Computed values

r2SCAN run on cubic YIr (P213), no spin finished: formation energy = -0.58 eV per atom; vs experiment: YIr (Pm-3m): formation enthalpy = -132 kJ/mol (powder, direct synthesis calorimetry at 1473 K)
r2SCAN run on triclinic Hg2W2O7 (P-1) finished: formation energy = -1.76 eV per atom